- rutile SnO2 (P42/mnm), +3% shear strain between [100] and [001]: TASK calculated minimum direct energy gap 2.588 eV [lab value: unstrained SnO2 (rutile, P42/mnm): band gap = 3.8 eV (powder, UV-vis-NIR diffuse reflectance)]